Computed values

Mg3ZnO4 [P4/mmm]
functional: r2SCAN meta-GGA
computed band-gap energy: 3.4 eV

ScAlN2 [R-3m], +1.6% biaxial strain in the (0001) plane, other dimensions held
functional: HSE06 hybrid DFT
computed band-gap energy: 1.9 eV

α-Ge
functional: MS2
computed band-gap energy: 0.5 eV

Cs2AgYCl6 [Fm-3m], on the lattice of Cs2AgSbCl6
functional: GLLB-SC
computed band-gap energy: 6.5 eV

B3 BeTe, +1% uniaxial strain along [111]
functional: HSE06 hybrid DFT
computed band-gap energy: 2.6 eV
lab value: unstrained BeTe (F-43m): band gap = 2.8 eV

ScNi [Pm-3m]
functional: DFT (PBEsol)
computed band-gap energy: 0.0 eV

Mg3PbS4 [Pm-3m]
functional: HSE06 hybrid DFT
computed band-gap energy: 0.0 eV

GeSi3 [Fmm2]
functional: HSE06 hybrid DFT
remark: doubtful: the step to a band edge, which was taken from another method's bands, may not hold here
computed band-gap energy: 0.7 eV

KYS2 [R-3m], +1.5% biaxial strain in the (0001) plane
functional: r2SCAN meta-GGA
computed band-gap energy: 2.8 eV
lab value: KYS2 (R-3m): band gap = 4.01 eV (doped, band edge in photoluminescence excitation)

zincblende AlP [F-43m]
functional: r2SCAN meta-GGA
computed band-gap energy: 1.9 eV
lab value: band gap = 2.45 eV (300 K, indirect)

rocksalt PbSe [Fm-3m]
functional: HSE06 hybrid DFT
computed band-gap energy: 0.7 eV
lab value: band gap = 0.26 eV (295 K, optical absorption edge)

hexagonal ZnS, +2.25% biaxial strain in the (0001) plane, other dimensions held
functional: HSE06@PBE
computed band-gap energy: 3.3 eV
lab value: unstrained ZnS (2H, P63mc): band gap = 3.91 eV (2 K, gap at Gamma)

In3GaN4 [P-4m2]
functional: optB88-vdW
computed band-gap energy: 0.0 eV

Ca2ZnN2 [I4/mmm]
functional: HSEsol
computed band-gap energy: 1.6 eV
lab value: band gap = 1.6 eV (crystalline Ca2ZnN2, powder)

PdS [P6_3/mmc]
functional: HSE06 hybrid DFT
computed band-gap energy: 0.0 eV
lab value: PdS (P42/m): band gap = 1.6 eV (approximate, n-type)

SnSiO4 [Cmmm]
functional: HSE06@PBE
computed band-gap energy: 4.0 eV